Simulation summary

Cu$_5$In$_3$O$_4$ [C2], ε$_{biax}$ = +2.25% in the (100) plane | DFT-PBE (remark: doubtful: the gap is so narrow that the bands may be crossed or inverted) | theoretical smallest direct gap: 0.234 eV
CuNi$_2$Mo [Fm$\bar{3}$m] | PET-OMat-S (machine-learned potential) | elastic constant C11: 202.8 GPa | elastic constant C12: 216.2 GPa | elastic constant C44: 113.7 GPa
SnGe$_2$SiO$_8$ [Cmmm] | HSE06@PBE | theoretical band gap: 3.69 eV
BAlN$_2$ [P$\bar{4}$m2], ε$_{biax}$ = -0.5% in the (001) plane | DFT (LDA) | theoretical smallest direct gap: 3.020 eV
Cr$_2$MnO$_4$ [F$\bar{4}$3m], +2% (001) biaxial strain, out-of-plane dimension fixed | DFT-PBEsol | mean distance to the nearest neighbour: 2.005 Å | shortest distance from O to its first shell of neighbours: 1.997 Å | longest distance from O to its first shell of neighbours: 2.038 Å
HfSTe [R3m] | DFT-r2SCAN | theoretical smallest direct gap: 1.053 eV
TiSi3O8 [P3] | DFT (LDA) (remark: doubtful: it includes the strain energy of another functional's geometry) | formation energy: -3.05 eV/atom
theta-Al$_2$O$_3$ | DFT-PBEsol | lattice constant a: 11.83 Å | lattice constant b: 2.923 Å | lattice constant c: 5.641 Å | density: 3.580 g/cm³ | mean distance to the nearest neighbour: 1.794 Å | β of the conventional cell: 104.1 °; vs measured: a = 11.86, c = 5.63 Å (powder, X-ray diffraction, on the paper's own axes), density 3.56 g/cm³ (θ, 293 K)
ZrWO5 [Pm], +2% biaxial strain in the (001) plane, other dimensions held | DFT-r2SCAN (remark: doubtful) | mean electron effective mass: 0.77 m_e
InSc$_2$Y$_2$N$_5$ [P1], P1 site ordering, fraction of unlike pairs = 63% | DFT-PBEsol | formation energy: -1.51 eV/atom
HfSiO$_4$ [P2] | MACE-MPA-0 (machine-learned potential) | volume: 18.7 Å³/atom; vs measured: HfSiO4 (I41/amd): volume 10.73 Å³/atom (diffraction)
MnLiSeTe [Cm], -1.5% uniaxial deformation along [100] | PET-OMat-S (machine-learned potential) (remark: doubtful: it relaxed to a cell whose proportions differ from the given one's by over 8%) | energy relative to the unstrained cell: 0.749 meV/atom | uniaxial stress, positive in tension: -0.449 GPa
Al$_4$YN$_5$ [R$\bar{3}$m] | SevenNet-0 (machine-learned potential) | volume: 9.8 Å³/atom
51R-SiC, +0.75% uniaxial deformation along [0001] | DFT-r2SCAN | mean transverse strain: -0.058 %
Ti$_2$HfSr$_3$O$_9$ [P$\bar{3}$m1] | DFT-PBE | hole mass (harmonic mean over directions): 1.131 m_e
Bi2TiAlO6 [P4/mmm] | DFT-PBE | density of states at the Fermi level: 0.308 states/eV per atom
Ni$_2$TiHfSi$_4$ [Pm], -2% uniaxial deformation along [100] | DFT-PBE (remark: doubtful: the k-mesh, or the interpolation on it, may be too coarse) | density of states within about 0.2 eV of the Fermi level: 0.578 states/eV per atom
InAl3O6 [Cm] | SevenNet-l3i5+D3(BJ) (machine-learned potential) | volume: 10.7 Å³/atom
AlYN$_2$ [R$\bar{3}$m] | DFT-PBEsol | static dielectric constant: 34.3
CaBrCl [P2/m], +2.4% (001) biaxial strain, out-of-plane dimension fixed | rSCAN | mean electron effective mass: 0.51 m_e
SbGaSe2Te [Cm] | PBE+D3(BJ) | shortest distance from Ga to its first shell of neighbours: 2.614 Å | longest distance from Ga to its first shell of neighbours: 2.812 Å
α-Si$_3$N$_4$ | revPBE | theoretical smallest direct gap: 4.778 eV; vs measured: optical gap 5.6 eV (powder, diffuse reflectance edge)
GeBi$_2$SeTe$_3$, 2D sheet | DFT-PBEsol (remark: doubtful) | ionization energy: 4.57 eV
GaInTe$_2$ [R3m] | PBEsol+D3(BJ) | formation energy: -0.23 eV/atom
beta-Ge$_3$N$_4$, -1.5% uniaxial deformation along [0001] | SevenNet-l3i5+D3(BJ) (machine-learned potential) | energy relative to the unstrained cell: 3.016 meV/atom | uniaxial stress, positive in tension: -5.214 GPa
AlInO$_3$ [R32] | DFT (LDA) (remark: doubtful: it includes the strain energy of another functional's geometry) | formation energy: -2.49 eV/atom
Al$_4$Y$_4$Ge$_3$Si [Amm2], ε$_{biax}$ = +1% in the (001) plane | DFT-PBEsol | longest distance from Ge to its first shell of neighbours: 3.035 Å | strain normal to the (001) plane: -0.648 %
MoWO$_6$ [Cmmm] | PET-MAD-S 1.6 (machine-learned potential) | volume: 14.9 Å³/atom
CdSn$_2$ZnO$_4$ [Cm], keeping the ZnSn$_2$GeO$_4$ lattice | DFT-PBE | mean distance to the nearest neighbour: 2.155 Å | mean distance from the Cd site to its 2 nearest neighbours: 2.261 Å
Zr$_2$SrCaO$_6$ [P4/mmm] | DFT-PBEsol | volume: 14.0 Å³/atom
TiZrPb$_2$O$_6$ [Pmm2], ε$_{biax}$ = -2.25% in the (001) plane | SevenNet-0 (machine-learned potential) | volume: 14.7 Å³/atom
AgNi [R$\bar{3}$m] | PET-OMat-S (machine-learned potential) | volume: 14.2 Å³/atom